DFT results

Formula	Space group	System	Functional	Remark	Result	measured
Sn4SSe2Te	Pmm2	+2% biaxial strain in the (001) plane, other dimensions held	PBEsol	-	nearest-neighbor distance averaged over all atoms 2.904 Å; shortest Sn–X distance (X in the first shell) 2.789 Å; longest Sn–neighbour distance in the first coordination sphere 3.269 Å	-
YInAlN3	P21	+3.6% shear strain between [100] and [010]	PBEsol	-	direction-averaged hole mass mh (harmonic mean) 1.895 mₑ; strain energy 3.849 meV atom⁻¹; shearing stress 2.421 GPa	-
BaNi₂PAs	I4mm	-	PBEsol	doubtful: the k-mesh, or the interpolation on it, may be too coarse	density of electronic states g(E) within roughly 0.2 eV on either side of the Fermi level 0.752 states/eV per atom	-
MoGeSi	I4mm	-1.5% biaxial strain in the (001) plane	PBEsol	-	density of electronic states g(E) within roughly 0.2 eV on either side of the Fermi level 0.146 states/eV per atom; strain energy 9.358 meV atom⁻¹; ⟨σ∥⟩ (tension positive) -7.146 GPa	-
ZrMoN₂	P6̄m2	-	PBE	-	cell volume per atom 12.9 Å³ per atom	-
V2Sn3S8Se2	P3m1	+3% biaxial strain in the (0001) plane, other dimensions held	PBE+D3(BJ)	-	magnetization M 0.14 μ_B/atom	-
tungsten ditelluride	-	two-dimensional structure	PET-OMat-S (machine-learned potential)	-	lowest optical-branch frequency at the BZ center (negative for an imaginary mode) 119.8 cm⁻¹	-
In₂PSb	P4̄m2	-	PBEsol	-	lattice parameter along the a axis 4.377 Å; lattice parameter c 6.201 Å; mass per unit volume 5.345 g/cm³; nearest-neighbor distance averaged over all atoms 2.639 Å	-
silica	Fd3̄m	(111) biaxial strain, ε∥ = +1%, ε⊥ = 0	Tersoff (force field)	without LO-TO splitting	ω_max(Γ) 1207 cm⁻¹	unstrained SiO2 (rutile (stishovite), P42/mnm): highest zone-centre phonon 967 cm⁻¹ (Raman scattering)
SrZn₂P₂	P3̄m1	-	PET-MAD-S 1.6 (machine-learned potential)	without LO-TO splitting	ω_max(Γ) 299 cm⁻¹	SrZn2P2 (P-3m1): highest zone-centre phonon 313 cm⁻¹ (film, Raman)
Hf₃TiO₈	P4̄m2	-	revPBE	-	calculated min. direct gap 2.347 eV	-
B₂NP	P6̄m2	at a pressure of 3 GPa	PBE+D3(BJ)	-	calculated min. direct gap 0.390 eV	-
NiFe	P4/nmm	biaxial ε∥ = +2%, (110) plane	PBE	-	density of electronic states g(E) within roughly 0.2 eV on either side of the Fermi level 0.928 states/eV per atom; average Fermi velocity 3.007 10⁵ m/s; spin polarisation in the vicinity of the Fermi level -54.98 %; largest atomic spin magnetic moment 2.637 Bohr magnetons; strain energy 3.153 meV atom⁻¹; ⟨σ∥⟩ (tension positive) 2.127 GPa	unstrained NiFe (alloy, Fm-3m): ordered moment 2.6 μB (for Fe, neutron diffuse scattering)
half-Heusler HfPdSn	-	-	LDA	without LO-TO splitting	ω_max(Γ) 198 cm⁻¹	-
Ga₆AsSb₅	Cm	-	PET-MAD-S 1.6 (machine-learned potential)	-	lowest optical-branch frequency at the BZ center (negative for an imaginary mode) 49.16 cm⁻¹	-
Sr2MgB2O6	C2/m	-1.5% biaxial strain in the (010) plane	PBE	-	electron effective mass 0.55 mₑ	-